According to DFT-r2SCAN, the (111) surface of Sr-Ir compound Sr₂Ir (space group Fm3̄m, No. 225) has a work function of 2.38 eV.

According to DFT-r2SCAN, the (0001) surface of mercury tungsten nitride HgWN₂ (space group P6₃/mmc, No. 194) has a work function of 4.84 eV.

At the DFT-r2SCAN level, the (110) surface of Zr10NiSnSb4 (space group I422) (no spin) shows a work function of 3.88 eV.

At the DFT-r2SCAN level, the (110) surface of Mn3Si (space group Fm-3m) shows a work function of 4.74 eV.

At the DFT-r2SCAN level, the (010) surface of zirconium copper oxide Zr₄CuO₂ (space group Cmcm, No. 63) shows a work function of 3.30 eV.

At the DFT-r2SCAN level, the (102) surface of Cu-Ag-Zn compound CuAgZn₂ (space group P4/mmm, No. 123) shows a work function of 4.72 eV.

According to DFT-r2SCAN, the (10-1) surface of Nd2IrAg (space group P21/m) has a work function of 3.20 eV.

According to DFT-r2SCAN, the (021) surface of epsilon-Ag₃Sn has a work function of 4.34 eV.

According to DFT-r2SCAN, the (111) surface of TaNi4P2 (space group P42/mnm) (no spin) has a work function of 4.65 eV.

At the r2SCAN+rVV10 level, the (211) surface of W2Si (space group I4/mcm) shows a work function of 4.68 eV.

At the DFT-r2SCAN level, the (107) surface of Tb-Ga compound Tb₃Ga₈ (space group Immm, No. 71) shows a work function of 4.12 eV.

According to DFT-r2SCAN, the (112) surface of YAgIn2 (space group I4/mmm) has a work function of 3.90 eV.

At the DFT-r2SCAN level, the (101̄1) surface of Dy-Cr-Fe-Al compound Dy₂Cr₂Fe₁₂Al₃ (space group R3̄m, No. 166) shows a work function of 3.86 eV.

According to r2SCAN+rVV10, the (111) surface of orthorhombic NiGe (space group Pnma) (no spin) has a work function of 4.72 eV.

According to DFT-PBEsol, the (111) surface of Ga (space group Fm3̄m, No. 225) has a work function of 4.05 eV. When Ga (Cmce) is measured, the work function is 4.2 eV.

At the DFT-r2SCAN level, the (201) surface of FeSi-type PdAl shows a work function of 4.77 eV.

At the r2SCAN+rVV10 level, the (110) surface of Mo-Pd compound MoPd₂ (space group Immm, No. 71) shows a work function of 4.99 eV.

According to DFT-r2SCAN, the (001) surface of Th₅Ge₄Se (space group Immm, No. 71) has a work function of 2.66 eV.

At the r2SCAN+rVV10 level, the (100) surface of Hg8In (space group I4/mmm) shows a work function of 4.48 eV.

At the DFT-r2SCAN level, the (131) surface of Mn-Ir compound Mn₂Ir (space group Cmcm, No. 63) shows a work function of 4.73 eV.

At the r2SCAN+rVV10 level, the (11-20) surface of TiW7 (space group R-3m) shows a work function of 4.92 eV.

At the DFT-r2SCAN level, the (022̄1) surface of Y-Cu-Al compound Y₃Cu₂Al₇ (space group R3̄m, No. 166) shows a work function of 3.86 eV.

According to r2SCAN+D4, the (001) surface of W₂O₃I₄ (space group C2/m, No. 12) has a work function of 4.81 eV.

According to DFT-r2SCAN, the (001) surface of Ca4Nb25O40 (space group P2/m) has a work function of 4.38 eV.

According to DFT-r2SCAN, the (21̄1) surface of gadolinium telluride Gd₅Te₇ (space group P1̄, No. 2) has a work function of 3.70 eV.

At the DFT-r2SCAN level, the (310) surface of La-Pd-Al compound La₂Pd₂Al (space group Immm, No. 71) shows a work function of 3.12 eV.

At the DFT-r2SCAN level, the (10-10) surface of LiPd2PtB (space group P-62m) shows a work function of 4.42 eV.

According to r2SCAN+rVV10, the (102) surface of Ta-Ni compound Ta₃Ni₇ (space group C2/m, No. 12) (nonmagnetic calculation) has a work function of 4.65 eV.

According to DFT-PBEsol, the (131) surface of zirconium nitride Zr₅N₆ (space group C2/m, No. 12) has a work function of 2.86 eV.

According to DFT-r2SCAN, the (310) surface of Th-Cu-Al compound ThCu₄Al₈ (space group I4/mmm, No. 139) has a work function of 4.18 eV.

According to r2SCAN+rVV10, the (110) surface of half-Heusler TiNiSb has a work function of 4.41 eV.

At the DFT-r2SCAN level, the (221) surface of hafnium zirconium germanide Hf₂ZrGe₂ (space group P4/mbm, No. 127) shows a work function of 4.00 eV.